{"formula": "LuSbSe3", "sg": "C2/c", "case": "(110) slab, slab: large", "xc": "the study of adsorption in HSE06+D4 (starting from r2SCAN+rVV10's structures)", "ΔE_ads(CO) at the HSE06-D4 level [eV]": -0.66}
{"formula": "Zr14N15", "sg": "P-3m1", "case": "(0001) surface", "xc": "DFT-r2SCAN", "remark": "on (0001), O next to Zr, H to N and Zr", "H2O dissociation barrier starting from the gas-phase molecule at the r2SCAN level [eV]": 0.06, "energy barrier for H2O dissociation from the molecularly adsorbed state (r²SCAN) [eV]": 0.46, "r²SCAN transition state energy for dissociative chemisorption of H2O [eV]": 0.06}
{"formula": "RbHf2TaN4", "sg": "P6_3mc", "xc": "DFT-r2SCAN", "average volume per atom [Å³ per atom]": 13}
{"formula": "RbCa2Th2Ti4VO16", "sg": "P2_1/c", "xc": "DFT-r2SCAN", "maximum magnetic moment on an individual atom [Bohr magnetons]": 1.30, "μ_0M [T]": 0.00, "ferromagnetic stabilization energy relative to the lowest competing magnetic order [meV per magnetic atom]": -16}
{"formula": "Ta2C", "sg": "P6_3mc", "xc": "DFT-PBEsol", "formation energy from the elements [eV per atom]": -0.6, "experiment": "Ta2C (P-3m1): formation enthalpy = -51 kcal/mol (298 K)"}
{"formula": "beta-Zn2V2O7", "sg": "C2/m", "xc": "DFT-r2SCAN", "single-particle level of the hole polaron measured from the VBM [eV]": 1.73, "hole self-trapping energy [eV]": 0.33, "energy level above the VBM of a hole self-trapped on O [eV]": 1.73}
{"formula": "Ta16Ru7", "sg": "I4/mmm", "case": "(001) slab, slab: large", "xc": "DFT-r2SCAN", "hydrogen adsorption energy calculated with the r²SCAN functional [eV]": -0.40}
{"formula": "KNa3Ba4B24Se4", "sg": "C2", "xc": "DFT-r2SCAN", "remark": "with most of the surface rearranged", "fractional area of the dominant set of symmetry-equivalent faces on the Wulff polyhedron [%]": 71}
{"formula": "Mg5Rh2Pd", "sg": "P4mm", "xc": "DFT-r2SCAN", "density ρ [g/cm3]": 5.45, "energy relative to competing phases [meV per atom]": 8, "crystal binding energy relative to isolated atoms [eV per atom]": 3.44, "N(E_F) [per eV per atom]": 0.32}
{"formula": "Sc5Zr2Ta3Os10", "sg": "I4/mmm", "case": "(107) slab", "xc": "DFT-r2SCAN", "specific surface energy [J m⁻²]": 3.0}
{"formula": "TaN", "sg": "Amm2", "xc": "DFT-r2SCAN", "B_0 [GPa]": 344, "experiment": "TaN (P-6m2): bulk modulus = 351 GPa (powder, in situ high-pressure X-ray diffraction)"}
{"formula": "MgNiIr", "sg": "Imma", "case": "(101) slab", "xc": "RPA, on RPBE's structures", "H adsorption energy (RPA) [eV]": -0.38}